Computed values

According to PET-OMat-S (machine-learned potential), Ti2NiAg [P4mm] has a volume per atom of 15.4 Å3/atom.
According to SCAN+rVV10, Hf2ZrS4Te2 [P3m1, No. 156] (at 4 GPa) has an average DOS within approximately ±0.2 eV of the Fermi level of 0.244 states/eV per atom.
According to DFT (PBEsol), InGa5N5As [P3m1, No. 156] has a C44 of 53.13 GPa, a Hill-averaged Poisson ratio of 0.305, a Vickers hardness HV from an empirical formula of 9.376 GPa, a polycrystalline longitudinal sound velocity of 5.976 km s⁻¹, a transverse acoustic velocity vT in polycrystalline form of 3.168 km s⁻¹ and a Debye temperature (elastic) of 441.5 K.
According to SOGGA11, In3GaAs3Sb [Pm, No. 6] (remark: without LO-TO splitting) has a highest optical phonon frequency at Γ of 242 cm⁻¹.
According to r²SCAN+rVV10, HfZrSe3Te [P3m1, No. 156] (+2% biaxial strain in the (0001) plane, other dimensions held) has an average nearest-neighbour interatomic distance of 2.732 Å, a minimum first-shell coordination distance d_min of Se of 2.675 Å and a longest Se–X distance (X = first-shell neighbor) of 2.717 Å.
According to DFT-LDA, strontium nickel fluoride (SrNiF6) [R-3m, No. 166] has a volume per atom of 11.3 Å3/atom. As measured, it has a volume of 12.02 Å³/atom (diffraction).
At the r2SCAN meta-GGA level, the W-Pd compound WPd3 [P6_3/mmc, No. 194] (on the lattice of WRh3) shows an average nearest-neighbour interatomic distance of 2.661 Å and a ⟨dNN⟩ (Pd site, 12-fold coordination) of 2.712 Å.
According to DFT (PBEsol), the Pd-Co-Ag compound Pd3CoAg2 [P4/mmm, No. 123] has a net spin moment of 0.42 μB/atom.
According to PBEsol+SOC, TaAu2Cu [P4mm] has an average DOS within approximately ±0.2 eV of the Fermi level of 0.625 states/eV per atom.
At the HSE06 hybrid DFT level, KMgSbCl6 [P312] shows a computed direct band gap of 4.375 eV.
According to r2SCAN meta-GGA, InGa3AsSb3 [R3m] (-3% biaxial strain in the (0001) plane) has an average DOS within approximately ±0.2 eV of the Fermi level of 0.042 states/eV per atom, a strain energy of 19.91 meV per atom and a direction-averaged in-plane stress σip (positive for tension) of -3.873 GPa.
According to SevenNet-l3i5 (machine-learned potential), barium copper sulfide (Ba2CuS3) [Immm, No. 71] has a ΔEf of -1.42 eV per atom.
At the M08-SO level, Zr3SSe5 [P3m1, No. 156] (at 1 GPa) shows a computed bandgap energy of 3.10 eV.
At the DFT (PBEsol) level, InAl3N4 [Pmm2] (remark: without LO-TO splitting) shows a highest optical phonon frequency at Γ of 732 cm⁻¹.
At the r2SCAN meta-GGA level, the Mg-Pd compound MgPd5 [Cmmm, No. 65] (+1.2% biaxial strain in the (001) plane) shows a longest Pd–X distance (X = first-shell neighbor) of 2.807 Å and a strain component in the direction normal to (001) of -1.710 %.
At the r2SCAN meta-GGA level, SbGa2NAs2 [Imm2, No. 44] shows a ΔEf of 0.07 eV per atom.